tetragonal SrSnO3 [#127] by PET-MAD-S 1.6 (machine-learned potential) → V/N 13.3 Å3/atom; vs measured: SrSnO3 (Pnma): volume 13.13 Å³/atom (diffraction)